YInSe3 (P3m1, no. 156) by r²SCAN+D3(BJ) → effective mass of electrons 0.19 mₑ
YRu2Ga2C (P4/mmm) by HSE → DOS near EF (about ±0.2 eV) 0.361 states/eV per atom, polycrystalline shear modulus in the Voigt-Reuss-Hill approximation 103.9 GPa, E_Hill 260.6 GPa, c11 384.8 GPa, c12 133.1 GPa, c13 86.35 GPa
ZnInAlS4 (I-4), +3% biaxial strain in the (100) plane, other dimensions held by HSE → calculated min. direct gap 3.072 eV, strain energy per atom 11.86 meV atom⁻¹, average in-plane normal stress (+ tensile, − compressive) 2.615 GPa
BeZn2CdSe4 (P-42m, no. 111), in the unit cell of BeZn2CdS4 by GGA-PBEsol → frequency of the lowest Γ-point optical mode (negative values denote imaginary frequencies) 25.32 cm^-1, average electronic part of the relative permittivity 7.139, polarization-averaged long-wavelength refractive index 2.672, birefringence (ne − no) -0.015
CaSnN2 (P4/nmm) by HSE → calculated energy gap 1.5 eV [lab value: CaSnN2 (R-3m): band gap 2.3 eV (UV-vis diffuse reflectance)]
rock-salt SrO (Fm-3m, no. 225), -0.8% equibiaxial strain in (001) by DFT-LDA → total (electronic + ionic) dielectric constant 18 [lab value: unstrained SrO (cubic, Fm-3m): static permittivity 13.3]
NiAg2Cu3 (P2/m, no. 10) by SevenNet-l3i5 (machine-learned potential) (remark: without LO-TO splitting) → top zone-centre optical mode 237 cm^-1
ordered InP0.6Sb0.4 (I-4m2, no. 119) by vdW-DF-C09 → mean atomic volume 30 Å³/atom